{"formula": "hexagonal Cu3Co", "sg": "P-6m2", "xc": "MACE-MPA-0 (machine-learned potential)", "GH [GPa]": 50.91, "E_VRH [GPa]": 135.9, "single-crystal elastic constant C11 [GPa]": 218.6, "single-crystal elastic constant C12 [GPa]": 132.2, "single-crystal elastic constant C13 [GPa]": 72.81, "single-crystal elastic constant C33 [GPa]": 246.3}
{"formula": "Cu2CdTiSe4", "sg": "I-42m", "xc": "r2SCAN", "GH [GPa]": 17.14, "E_VRH [GPa]": 47.28, "single-crystal elastic constant C11 [GPa]": 82.01, "single-crystal elastic constant C12 [GPa]": 58.28, "single-crystal elastic constant C13 [GPa]": 57.09}
{"formula": "BaTiO3", "sg": "Pm-3m", "case": "on the lattice of BaTaO3", "measured": "unstrained BaTiO3 (cubic, Pm-3m): Young's modulus = 120 GPa (ceramic, above Tc), C11 = 214 GPa, C12 = 140 GPa, C44 = 119 GPa; unstrained BaTiO3 (tetragonal, P4mm): shear modulus = 67 GPa (polycrystal, 293 K, isotropic average from single-crystal data)", "xc": "PBE", "GH [GPa]": 85.54, "E_VRH [GPa]": 206.2, "single-crystal elastic constant C11 [GPa]": 199.4, "single-crystal elastic constant C12 [GPa]": 75.26, "single-crystal elastic constant C44 [GPa]": 106.0}
{"formula": "rock-salt AgBr", "case": "initial symmetry P21/m", "measured": "shear modulus = 8.8 GPa, Young's modulus = 24.7 GPa, C11 = 63.13 GPa (195 K), C12 = 33 GPa (rock-salt, single crystal, 300 K), C44 = 7.2 GPa (300 K)", "xc": "GFN1-xTB (tight binding)", "GH [GPa]": 10.83, "E_VRH [GPa]": 30.49, "single-crystal elastic constant C11 [GPa]": 85.43, "single-crystal elastic constant C12 [GPa]": 39.55, "single-crystal elastic constant C44 [GPa]": 6.21, "energy difference ΔE vs. the rock salt (B1) structure [meV/atom]": 0.01}
{"formula": "trigonal CuPtAg", "sg": "P3m1", "xc": "EAM (force field)", "GH [GPa]": 50.68, "E_VRH [GPa]": 136.4, "single-crystal elastic constant C11 [GPa]": 256.2, "single-crystal elastic constant C12 [GPa]": 131.8, "single-crystal elastic constant C13 [GPa]": 88.23, "single-crystal elastic constant C33 [GPa]": 213.9}
{"formula": "trigonal Zn2MgSe3", "sg": "P3m1", "xc": "MACE-MPA-0 (machine-learned potential)", "GH [GPa]": 22.26, "E_VRH [GPa]": 58.57, "single-crystal elastic constant C11 [GPa]": 85.47, "single-crystal elastic constant C12 [GPa]": 41.19, "single-crystal elastic constant C13 [GPa]": 31.29, "single-crystal elastic constant C33 [GPa]": 97.84}
{"formula": "rhombohedral ZrMg2GeO6", "sg": "R3", "xc": "PBE", "GH [GPa]": 74.44, "E_VRH [GPa]": 189.2, "single-crystal elastic constant C11 [GPa]": 283.1, "single-crystal elastic constant C12 [GPa]": 122.5, "single-crystal elastic constant C13 [GPa]": 65.49}
{"formula": "tetragonal PbNbSr2O6", "sg": "P4/mmm", "xc": "MACE-MPA-0 (machine-learned potential)", "GH [GPa]": 51.52, "E_VRH [GPa]": 134.4, "single-crystal elastic constant C11 [GPa]": 176.9, "single-crystal elastic constant C12 [GPa]": 100.2, "single-crystal elastic constant C13 [GPa]": 58.41, "single-crystal elastic constant C33 [GPa]": 242.8}
{"formula": "orthorhombic Sn4Cu3Au", "sg": "Pmma", "xc": "PET-MAD-S 1.6 (machine-learned potential)", "GH [GPa]": 27.49, "E_VRH [GPa]": 74.18, "Poisson's ratio (Hill)": 0.349, "longitudinal wave velocity of the polycrystalline aggregate [km/s]": 3.629, "shear sound speed (polycrystalline) [km/s]": 1.747, "θD^el [K]": 215.9}
{"formula": "tetragonal AlGaZn", "sg": "P4mm", "xc": "PET-MAD-S 1.6 (machine-learned potential)", "remark": "doubtful: it relaxed to a cell whose proportions differ from the given one's by over 8%", "GH [GPa]": 18.17, "E_VRH [GPa]": 49.96, "single-crystal elastic constant C11 [GPa]": 80.02, "single-crystal elastic constant C12 [GPa]": 60.24, "single-crystal elastic constant C13 [GPa]": 50.19, "single-crystal elastic constant C33 [GPa]": 124.7}
{"formula": "rhombohedral AlYO3", "sg": "R32", "xc": "r2SCAN", "GH [GPa]": 81.25, "E_VRH [GPa]": 213.0, "single-crystal elastic constant C11 [GPa]": 333.6, "single-crystal elastic constant C12 [GPa]": 160.0, "single-crystal elastic constant C13 [GPa]": 124.2}
{"formula": "4H-Si", "measured": "Si (Fd-3m): shear modulus = 68.1 GPa (isotropic-solid value), Young's modulus = 162 GPa", "xc": "LDA", "GH [GPa]": 64.52, "E_VRH [GPa]": 158.4, "single-crystal elastic constant C11 [GPa]": 191.2, "single-crystal elastic constant C12 [GPa]": 57.33, "single-crystal elastic constant C13 [GPa]": 40.68}